Calculated properties

CoSn<sub>2</sub> (cobalt distannide) (I4/mcm), +3% equibiaxial strain in (001), other strain components zero by PET-OMat-S (machine-learned potential) -> ΔE vs. the undeformed cell 21.92 meV/atom, average in-plane stress (σ<sub>xx</sub> + σ<sub>yy</sub>)/2 (tensile > 0) 5.828 GPa
Cd<sub>3</sub>InAlO<sub>6</sub> (R3m) by PBEsol -> V/N 14.1 Å³ per atom
TaMoCN (P3m1) by PBE -> density of states N(E) averaged over approximately E<sub>F</sub> ± 0.2 eV 0.280 states/eV per atom, ⟨v<sub>F</sub>⟩ 3.563 10⁵ m/s
Ni (Fm-3m), -0.8% uniaxial strain along [001] by SCAN -> magnetic moment per atom 0.74 μB/atom; vs experiment: unstrained Ni (Fm-3m): saturation moment per atom 0.606 μB (at absolute zero)
CdZn2 (P6/mmm) by revPBE -> V/N 18.4 Å³ per atom
Cs<sub>2</sub>V<sub>2</sub>Al<sub>2</sub>O<sub>7</sub> (Cm) by PBE+U -> formation energy from the elements -2.59 eV per atom
L10 iron platinum by MACE-MPA-0 (machine-learned potential) (remark: without LO-TO splitting) -> highest Γ-point phonon frequency 198 cm⁻¹
magnesioferrite (magnesium ferrite) by MACE-MPA-0 (machine-learned potential) (remark: not the ground state) -> incompressibility 158 GPa; vs experiment: bulk modulus 170.5 GPa (spinel, 300 K, powder XRD equation of state)
Pb<sub>2</sub>FeTaO<sub>6</sub> (lead iron tantalate) (P4/mmm) by PBEsol (remark: doubtful: the average over energy may be far from the value at the Fermi level itself, and can even change the other way) -> density of states N(E) averaged over approximately E<sub>F</sub> ± 0.2 eV 0.264 states/eV per atom, spin polarization near the Fermi level -51.17 %
wurtzite ZnO (P63mc), -2.4% biaxial strain in the (0001) plane by Tersoff (force field) (remark: without LO-TO splitting) -> highest Γ-point phonon frequency 674 cm⁻¹; vs experiment: ZnO (P63mc): highest zone-centre phonon 552 cm⁻¹ (the silent B1 mode, at 10 K, by inelastic neutron scattering, on a single crystal)
Pt<sub>2</sub>SSe<sub>2</sub>Te (P3m1) by LDA -> density of states N(E) averaged over approximately E<sub>F</sub> ± 0.2 eV 0.508 states/eV per atom
SrSc<sub>2</sub>SnO<sub>6</sub> (R32) by PBE -> computed E<sub>gap</sub> 1.34 eV
WReTe<sub>4</sub> (Cm), at 3 GPa by r2SCAN+D3(BJ) -> density of states N(E) averaged over approximately E<sub>F</sub> ± 0.2 eV 0.344 states/eV per atom
AlN (F-43m) by LDA -> V/N 10.3 Å³ per atom; vs experiment: AlN (P63mc): volume 10.43 Å³/atom (diffraction)
Cu<sub>3</sub>Al (Pmmn) by PBEsol -> ρ 7.544 g/cm^3, mean nearest-neighbour (NN) spacing 2.558 Å, lattice constant a 4.183 Å, length of lattice vector b 5.138 Å, unit-cell parameter c 4.458 Å, average of the 12 shortest interatomic distances from the Al site 2.570 Å
HfC (hafnium carbide) (Fm-3m), at the lattice parameters of TiC by PBEsol -> incompressibility 558 GPa; vs experiment: unstrained HfC (B1 NaCl, Fm-3m): bulk modulus 242 GPa (298 K)
TaNbO<sub>5</sub> (I4mm) by PBEsol -> V/N 18.8 Å³ per atom
Mo3ReS8 (P-6m2) by PBE+D3(BJ) -> lattice constant a 3.145 Å, unit-cell parameter c 24.00 Å, ρ 5.901 g/cm^3, mean nearest-neighbour (NN) spacing 2.398 Å, minimum first-shell coordination distance d<sub>min</sub> of S 2.397 Å, d<sub>max</sub> from S to its first coordination shell 2.400 Å
AlB<sub>3</sub>N<sub>4</sub> (Imm2) by PBE+D3 -> computed smallest valence-to-conduction band gap at the same k-point 2.821 eV
TaNb3Se8 (P2/m), +1% biaxial strain in the (100) plane by GFN1-xTB (tight binding) -> density of states N(E) averaged over approximately E<sub>F</sub> ± 0.4 eV 1.258 states/eV per atom, ΔE vs. the undeformed cell 1.682 meV/atom, average in-plane stress (σ<sub>xx</sub> + σ<sub>yy</sub>)/2 (tensile > 0) 1.215 GPa
NbSi<sub>6</sub>C<sub>7</sub> (R3m) by GFN1-xTB (tight binding) -> density of states N(E) averaged over approximately E<sub>F</sub> ± 0.4 eV 0.233 states/eV per atom
Ag<sub>2</sub>BrI (R3m) by PBE -> computed E<sub>gap</sub> 1.10 eV
TaNb<sub>3</sub>As<sub>2</sub>Bi<sub>2</sub> (Pmm2), +4.5% [001] uniaxial strain by PBEsol -> d<sub>max</sub> from Nb to its first coordination shell 2.888 Å, average transverse strain -1.342 %
TiNiAl<sub>4</sub> (Amm2), +3% shear deformation between [100] and [001] by MEAM (force field) -> ΔE vs. the undeformed cell 2.661 meV/atom, shear stress τ 1.893 GPa